First-principles data

With r2SCAN, we obtain for the (121) surface of ScCrO3 (Pnma) a surface formation energy of 1.65 J/m2. Calculations on the (001) facet of O7P4S (P-1) with r2SCAN+rVV10 yield a surface formation energy of 0.16 J/m2. Calculations on the (111) facet of EuK3O8V2 (P21/m) with r2SCAN yield a surface formation energy of 0.49 J/m2. With PBEsol, we obtain for the (100) facet of Ag2S3Si (P21/c) (remark: perhaps lowered by a distortion) a surface formation energy of 0.27 J/m2. Calculations on the (114) facet of SnTl3Zr12 (Pmmm) with r2SCAN yield a work function of 3.64 eV. With r2SCAN, we obtain for MgZr2N3 (Immm) a reflectance difference between polarizations at 633 nm of 72 points, an imaginary part of the interband dielectric function averaged over 800–2500 nm of 0.7, an average 700–1350 nm optical absorption per particle volume for a small spherical nanoparticle in water of 19.8 μm² per μm³ and an average 400–700 nm optical absorption per particle volume for a small spherical nanoparticle in water of 16.6 μm² per μm³. Calculations on Au4In3Sn (Pmm2) with G0W0 from r2SCAN yield a G0W0 electron lifetime at 2 eV of 14.8 fs, a hot-electron inelastic mean free path at 2 eV calculated with G0W0 of 16.8 nm, a hot-electron inelastic mean free path at 5 eV calculated with G0W0 of 3.1 nm, a hot-hole lifetime at 2 eV (G0W0) of 15.1 fs and an inelastic mean free path (IMFP) of 2 eV holes from G₀W₀ of 13.4 nm. Calculations on AgAlCd2Te4 (I-4) with r2SCAN yield a bulk modulus of 44 GPa. Calculations on Fe7Ni2 (P-3m1) with r2SCAN, for the best-conducting or the mean polarisation yield a lowest plasmon excitation energy (polarization-averaged or polarized along the best-conducting direction) of 7.05 eV. Calculations on Pt2SeTe2 (R-3m) with r2SCAN, from the elastic constants yield a v_L (polycrystal) of 2.50 km s⁻¹, a v_t (polycrystal) of 1.43 km s⁻¹ and a Debye temperature θ_D calculated from elastic constants of 142 K. With r2SCAN+rVV10, we obtain for Na2PRb (Pmmn) a heat of formation of -0.41 eV atom⁻¹. Calculations on AsMnNaO4 (Pnma) with Boltzmann equation in r2SCAN+U (remark: without scattering by spins) yield a r2SCAN+U Boltzmann-transport phonon thermal conductivity anisotropy factor (highest/lowest direction) at T = 300 K of 1.41, a lowest directional κ_L at 300 K (r2SCAN+U, phonon BTE) of 2.42 W/mK and an average lattice thermal conductivity at 300 K from the Boltzmann transport equation with r2SCAN+U of 2.95 W/mK. With r2SCAN, we obtain for AlInSc2 (Fm-3m) a current spin polarization P (majority minus minority) of 0.00 %, a minimum directional plasma frequency of 3.24 eV, an ω_p (maximum over directions) of 3.24 eV, a ρλ product of 22.7 10⁻¹⁶ Ω m², a resistivity–mean free path product along the most favorable axis of 22.7 10⁻¹⁶ Ω m² and a ρ_0λ along the worst transport axis of 22.7 10⁻¹⁶ Ω m². With r2SCAN, we obtain for Ca4O6Pd (R-3c) a G-modulus of 61 GPa and a Young's modulus of 156 GPa. Calculations on wurtzite magnesium selenide (P63mc) with r2SCAN's bands fitted to HSE06's (with spin-orbit coupling) yield an E_g used (HSE06+SOC) of 3.49 eV. Calculations on ternary skutterudite Ge3Ir2S3 (R-3) with r2SCAN+rVV10 yield a bulk modulus of 139 GPa. With r2SCAN+rVV10, we obtain for PrB3O6 (C2/c) a G-modulus of 61 GPa and a Young's modulus of 160 GPa. Calculations on AlCo6Fe5 (Immm) with r2SCAN, for the best-conducting or the mean polarisation (remark: above a zero of ε1 at 1.78 eV that is too damped to count) yield a lowest plasmon excitation energy (polarization-averaged or polarized along the best-conducting direction) of 16.53 eV. With r2SCAN, we obtain for GeSb3Zr5 (P63/mcm) a spectral width of the hyperbolic region of 0.00 eV, a chroma C* of 7, a lightness index L* of 76, a colour coordinate a* of 3, a b* value of 6 and a lowest principal plasma energy of 2.47 eV. Measurements on LaAlO3 (R-3c) find a thermal conductivity of 0.32 W/(cm K) (single crystal, substrate at superconducting YBCO bolometer operating temperature). With Boltzmann equation in PET-MAD, on a structure that the potential relaxed and DFT didn't, we obtain for rhombohedral lanthanum aluminate (R-3c) (temperature: 300) a relative weight of the Wigner coherence term in κ_lat at 300 K (BTE with an ML interatomic potential) of 6.88 %, a 4ph share of the total scattering rate of heat-carrying phonons at 300 K (phonon BTE with an ML potential) of 7.4 %, a MFP below which phonons contribute 50% of κ_lat at 300 K (ML potential, BTE) of 5.4 nm, a lattice thermal conductivity κ_a at 300 K (Boltzmann transport, ML potential) of 11.65 W/mK, a b-axis lattice thermal conductivity at 300 K (machine-learned interatomic potential, phonon BTE) of 11.65 W/mK and a lattice thermal conductivity along the c axis at 300 K (BTE, MLIP) of 13.12 W/mK. With r2SCAN, we obtain for Ca3FeMgNaO14Si4 (P1) a G-modulus of 35 GPa and a Young's modulus of 92 GPa. With r2SCAN, we obtain for the (041) facet of BiHf (Cmcm) a work function of 4.13 eV. With r2SCANh, we obtain for La4Ga6O15 (Ima2) a high-frequency dielectric constant of 3.68, a lowest optical phonon frequency ω_opt(Γ) of 42 cm-1 and a highest zone-centre vibrational frequency including the LO shift of 775 cm-1. As measured, Ba3Nb2O9Sr (P63/m) has a volume of 16.36 Å³/atom (diffraction). Calculations on Ba3Nb2O9Sr (P63/m) with r2SCAN yield a volume per atom of 16.5 A^3/atom. Calculations on Al2Mg3Se6 (R3) with r2SCAN+rVV10 yield a heat of formation of -1.22 eV atom⁻¹. With r2SCAN, we obtain for GeTe3Tl3 (P-1) a volume per atom of 35.5 A^3/atom. Calculations on Hf5N3Sc (C2/m) with r2SCAN yield a density of 11.76 g/cm^3, an energy relative to competing phases of 75 meV per atom, a cohesion energy of 6.93 eV atom⁻¹ and a DOS at the Fermi level of 0.37 per eV per atom. Calculations on AgGaS5Zn3 (P1) with r2SCAN yield a G-modulus of 29 GPa and a Young's modulus of 78 GPa. Calculations on MgMnPd6 (I4mm) with r2SCAN yield a heat of formation of -0.41 eV atom⁻¹. Calculations on the (11-1) facet of Fe2O5Te (P21/c) with r2SCAN+U yield a surface formation energy of 0.76 J/m2. With r2SCAN, we obtain for Mg5Ag2 (Ibam) a calculated energy gap of 0.00 eV. Calculations on the (20-21) facet of GaNTi2 (P63/mmc) with r2SCAN yield a surface formation energy of 1.90 J/m2.